Simulation summary

rhombohedral PtCoO$_{2}$ in R$\bar{3}$m, #166 by PET-OMAD-S (machine-learned potential) => V/N 10.1 Å^3/atom
Co5Al6 in Immm, +0.8% uniaxial strain along [100] by r2SCAN meta-GGA => DOS within ~0.4 eV of E$_{F}$ 0.396 states/eV per atom, energy difference ΔE with respect to the unstrained lattice 0.756 meV atom⁻¹, uniaxial tensile stress (negative in compression) 2.496 GPa
rhombohedral Co$_{2}$AgSn$_{4}$ in R$\bar{3}$m, #166 by HSE06 hybrid DFT => lowest optical-branch frequency at the BZ center (negative for an imaginary mode) 74.38 cm-1
LaYbH2O4 in Pm, -1.6% biaxial strain in the (100) plane by PET-OMat-S (machine-learned potential) => energy difference ΔE with respect to the unstrained lattice 3.003 meV atom⁻¹, average in-plane stress (tensile positive) -2.594 GPa
L10 CoPt in P4/mmm by HSE06 hybrid DFT => DOS within ~0.2 eV of E$_{F}$ 0.420 states/eV per atom, spin polarisation of the electronic states near the Fermi level -45.86 %, maximum local spin moment 2.352 Bohr magnetons; vs lab value: ordered moment 1.7 μB (for Co, on a powder)
cubic spinel Ge$_{3}$N$_{4}$ by mBJ => optical transition energy (median) 9.422 eV
tetragonal InGaSb$_{2}$ in P4/mmm, #123, uniaxial strain ∥ [110]: +2% by PET-OMat-S (machine-learned potential) => V/N 27.1 Å^3/atom
monoclinic MgCuGaTe$_{3}$ in Cm, #8 by DFT (PBEsol) => electron effective mass 0.07 mₑ